- BiSb3Se3Te3 [Cm, no. 8], two-dimensional (2D) nanosheet, 2 ML: HSE06 (remark: doubtful: the step to a band edge, which was taken from another method's bands, may not hold here) electron affinity 4.7 eV
- TiVO4(100) surface [Pmn21, no. 31], 5.8 Å thick film: r2SCAN largest spin moment on one atom 0.815 μB
- PdAuSn8, thin (010)-oriented layer, ~12 Å thick, indexed on the ordered crystal's axes, outermost Sn replaced by Bi: PBEsol work function 4.0 eV
- Ga4AlSb5 [R3m], (11-20) surface, 8.7 Å film: PBE ionization potential 4.5 eV
- ZrSiC2 [R3m], Al substituting for Si, 1 in 7: r2SCAN lattice constant a 3.331 Å, lattice constant c 16.84 Å, mean distance from the doped site to its 4 nearest neighbours 2.116 Å, change in volume per atom 1.032 %
- delta′-NbN(11-20) surface, 7.5 Å thick film: PBE density of states within about 0.2 eV of the Fermi level 0.524 states/eV per atom
- SnGe2N4 [P21/m, no. 11]: PBEsol longitudinal speed of sound in a polycrystal 6.489 km/s, transverse speed of sound in a polycrystal 3.139 km/s, elastic Debye temperature 438.6 K
- SbVSe4 [P2/m]: PBE+D3(BJ) volume 22 Å³ per atom
- Ta4WC5 [R-3m, no. 166], oxygen dopant on a carbon site (O_C) (site 2 of 3), 1/20 substitution: r2SCAN density of states within about 0.4 eV of the Fermi level 0.332 states/eV per atom
- Ga3As2Sb(100) surface [C2, no. 5], 12.4 Å thick film: PBEsol ionization potential 4.7 eV
- fcc Ni(001) surface, 5.2 Å thick film: PBEsol net moment 0.7 μB per atom
- PdCoOSe [R3m, no. 160]: PBE density of states within about 0.2 eV of the Fermi level 0.695 states/eV per atom, mean Fermi velocity 1.984 10⁵ m/s
- AuPS4 [I-4, no. 82]: PBE lattice constant a 6.575 Å, lattice constant c 6.661 Å, density 4.109 g/cm³, mean distance to the nearest neighbour 2.127 Å, shortest distance between two atoms 2.070 Å
- ordered Si0.5Ge0.5 [P-6m2, no. 187], antimony dopant on a germanium site (Sb_Ge), +0.8% biaxial strain in the (0001) plane, 1/18 doping: PBE calculated widest gap near the Fermi level 0.328 eV, calculated gap between filled and empty levels 0.000 eV [lab value: Si0.5Ge0.5 (alloy, amorphous): optical gap = 1.45 eV (film, hydrogenated a-Si,Ge:H, about 50 at.% Ge, glow discharge, Tauc plot)]
- ordered Zr0.5Ti0.5O2(001) surface [P2/c, no. 13], 5.2 Å thick film: PET-MAD-S 1.6 (machine-learned potential) surface energy 1.2 J/m²
- Pt2Sn3 [P63/mmc, no. 194], neutral tin vacancy defect (Vac_Sn) (6-fold site), 30-site supercell, μ_Pt at the Pt-rich limit: r2SCAN (remark: doubtful: it includes the strain energy of another functional's geometry) defect formation energy 0.9 eV
- W2MoSi6(100) surface [C2/m, no. 12], 3.9 Å thick film: PBEsol density of states within about 0.2 eV of the Fermi level 0.854 states/eV per atom
- ordered W0.5Mo0.5O2 [Cm, no. 8], two-dimensional (2D) nanosheet, 3 ML: CHGNet 0.3.0+D3(BJ) (machine-learned potential) cleavage energy 0.6 J/m²
- ordered Mg0.5Zn0.5GeO3 [R3, no. 146], neutral antisite magnesium on the zinc sublattice (Mg_Zn), 40-atom host supercell: HSE06@PBE calculated widest gap near the Fermi level 5.054 eV, calculated gap between filled and empty levels 5.054 eV
- AlInO3 [R3c, no. 161]: LDA energy of formation -2.6 eV per atom
- Hf3Zr2N5 [R-3m], neutral Hf vacancy (site 1 of 2), 30-atom cell, from the pure elements: r2SCAN (remark: doubtful: it includes the strain energy of another functional's geometry) defect formation energy 2.3 eV
- IrPt4(001) surface [I4/m, no. 87], 7.9 Å thick film: PBEsol (remark: doubtful: it includes the strain energy of another functional's geometry) surface energy 2.4 J/m²
- ordered Ga0.25Al0.75N(010) surface [Cm, no. 8], 7.8 Å thick film: HSE06@PBE calculated smallest direct gap 3.723 eV [lab value: Ga0.25Al0.75N (alloy, wurtzite, P63mc): band gap = 5.25 eV (film, 300 K, deep-UV photoluminescence)]
- ordered MoS0.75Se1.25 [P3m1, no. 156]: LDA calculated widest gap near the Fermi level 0.359 eV, calculated gap between filled and empty levels 0.359 eV
- Ga4N2PAs [P3m1, no. 156]: PBE density of states within about 0.4 eV of the Fermi level 0.088 states/eV per atom
- HfGeO4 [P21/c]: LDA hole mass (harmonic mean over directions) 1.815 m_e
- InGaS3 [R3c, no. 161]: PBEsol lattice constant a 6.356 Å, lattice constant c 17.01 Å
- ordered Hf0.5Ti0.5O2(010) surface [P21212, no. 18], 5.1 Å thick film: revPBE (remark: doubtful: it includes the strain energy of another functional's geometry) surface energy 0.9 J/m²
- TiSn2Se6 [C2/m, no. 12]: r2SCAN calculated band gap 0.0 eV
- MgZnF4 [I41md]: PBE+D3(BJ) (remark: doubtful: it includes the strain energy of another functional's geometry) energy of mixing from ZnF2 and MgF2 in the P42/mnm structure 2.299 meV/atom
- Cs2O, thin (11-20)-oriented layer, approx. thickness 8 Å, Rb instead of the outermost Cs: PBE+D3(BJ) calculated smallest direct gap 0.401 eV
- Sb2SeTe2 [R3m, no. 160], two-dimensional (2D) nanosheet, 2 ML: PBE+D4 calculated band gap 0.4 eV [lab value: bulk Sb2SeTe2 (alloy, R-3m): band gap = 0.42 eV (98 K, FTIR)]